{"formula": "Co1 Sc1 Si2 Ta1", "sg": "C2/m", "xc": "N12", "formation energy [eV per atom]": -0.94}
{"formula": "Sb6S2Se2Te5", "sg": "C2/m", "xc": "r²SCAN+D3(BJ)", "lattice constant a [Å]": 21.41, "lattice constant b [Å]": 4.137, "lattice constant c [Å]": 10.48, "density [g/cm³]": 5.869, "mean distance to the nearest neighbour [Å]": 2.850, "β of the conventional cell [°]": 104.2}
{"formula": "B4 Cr1 Ta1 Ti4", "sg": "P3m1", "xc": "DFT (r2SCAN)", "remark": "doubtful", "formation energy [eV per atom]": -0.18}
{"formula": "VAl2Fe", "sg": "Cccm", "xc": "TASK", "net magnetic moment [μB per atom]": 0.64}
{"formula": "Ag4 Sc5 Zn1", "sg": "P4/mmm", "xc": "r²SCAN+D3(BJ)", "volume [Å³ per atom]": 19.2}
{"formula": "PdHgCu3", "sg": "C2/c", "xc": "DFT (PBEsol)", "density of states within about 0.2 eV of the Fermi level [states/eV per atom]": 0.301}
{"formula": "NaFeAlH6", "sg": "P312", "xc": "PBEsol+DMFT", "largest lasting moment of a d shell in the paramagnet [μB]": 0.000, "largest instantaneous moment of a d shell [μB]": 1.292}
{"formula": "Ti4RhCo3", "sg": "P4/mmm", "case": "on the lattice of Sc4RhCo3", "xc": "DFT (r2SCAN)", "mean distance to the nearest neighbour [Å]": 2.700, "mean distance from the Ti site to its first shell of neighbours [Å]": 2.832}
{"formula": "Ag2 Mn1", "sg": "C2/m", "xc": "optPBE-vdW", "volume [Å³ per atom]": 17.0}
{"formula": "Mn1 Se4 Te1 Zn4", "sg": "I-4", "case": "in the Cd4MnSe4Te lattice", "xc": "DFT (PBEsol)", "net magnetic moment [μB per atom]": 0.50}
{"formula": "Hf1 Se1", "sg": "P6_3/mmc", "xc": "DFT (LDA)", "density of states within about 0.2 eV of the Fermi level [states/eV per atom]": 0.272, "mean Fermi velocity [10⁵ m/s]": 5.071}
{"formula": "orthorhombic LaInO3", "sg": "Pnma", "case": "+1.2% biaxial strain parallel to (001)", "experimental value": "unstrained LaInO3 (Pnma): volume 13.97 Å³/atom (295 K, diffraction)", "xc": "DFT (PBEsol)", "volume [Å³ per atom]": 14.1}